First-principles data

## Mg6S3SeTe2 (P3m1)
LDA results
electron effective mass m*: 0.22 m₀

## ordered Ge0.5Si2.5N4 (R-3m), -3% biaxial strain in the (0001) plane
GFN1-xTB (tight binding) results
cell volume per atom: 8.8 Å³/atom

## S1 Se1 Sn1, ultrathin sheet
rev-vdW-DF2 results
remark: doubtful
electron affinity χ: 5.91 eV

## Hf6 S10 Se1 Te1, ultrathin sheet, +1% biaxial strain in its plane
PBE results
electron affinity χ: 4.97 eV

## Na1 O6 Sr3 V1 (R-3c)
PBE+U results
largest single-site spin moment (m_max): 0.000 μ_B

## rutile-type SiO2
HSE06@PBE results
calculated E_gap: 7.52 eV
lab value: optical gap 8.75 eV (single crystal, 290 K, optical absorption threshold)

## 2H-WSe2 (P63/mmc), -2% biaxial strain in the (0001) plane
PET-OMat-S+D3(BJ) (machine-learned potential) results
cell volume per atom: 19.4 Å³/atom
lab value: unstrained WSe2 (P63/mmc): volume 20.15 Å³/atom (diffraction)

## Al1 Co1 Pt1 (F-43m)
SevenNet-0 (machine-learned potential) results
VRH shear modulus G: 11.79 GPa
E_Hill: 34.35 GPa
elastic stiffness coefficient c11: 141.6 GPa
elastic stiffness coefficient c12: 125.9 GPa
elastic stiffness coefficient c44: 15.44 GPa
Poisson's ratio (Voigt–Reuss–Hill average): 0.456

## In1 Te1 (Fm-3m), at 4 GPa
PBE results
a: 6.118 angstrom
crystal density: 7.033 g/cm^3
⟨dNN⟩: 3.059 angstrom
shortest In–X distance (X in the first shell): 3.059 angstrom
longest center-to-vertex distance in the In coordination polyhedron: 3.059 angstrom
volumetric strain: -7.859 %
lab value: In1 Te1 (Fm-3m) at ambient pressure: a = 6.16 Å (diffraction); In1 Te1 (I4/mcm) at ambient pressure: density 6.29 g/cm³ (298 K)

## Cd1 P4 (P21/c)
PBEsol results
formation enthalpy: -0.08 eV atom⁻¹

## Co2 Cu1 Fe2 Ni7 (P-4m2), +2.25% shear strain between [110] and [001]
MACE-MPA-0 (machine-learned potential) results
strain energy: 2.323 meV/atom
shear component of the stress tensor: 2.956 GPa

## ordered Hf0.5Zr0.5O2 (Cmmm), +1% biaxial strain in the (001) plane
PBE results
remark: without LO-TO splitting
highest phonon wavenumber at q = 0 (without LO–TO splitting): 746 cm^-1

## Bi1 Mg3 (Pm-3m)
r2SCAN results
remark: doubtful
Fermi velocity averaged over the Fermi surface: 10.32 10⁵ m/s
VRH shear modulus G: 9.88 GPa
E_Hill: 27.55 GPa
elastic stiffness coefficient c44: 11.25 GPa
Poisson's ratio (Voigt–Reuss–Hill average): 0.395
speed of sound (longitudinal, polycrystalline): 3.403 km s⁻¹

## Ba1 O6 Pb1 Ti2 (R3m)
r2SCAN0 results
calculated smallest direct gap: 4.954 eV

## Ge4SSe3 (Cc)
GLLB-SC results
electron effective mass m*: 0.26 m₀

## C3 Mo2 Si1 Zr2 (P63mc)
r2SCAN results
formation enthalpy: -0.54 eV atom⁻¹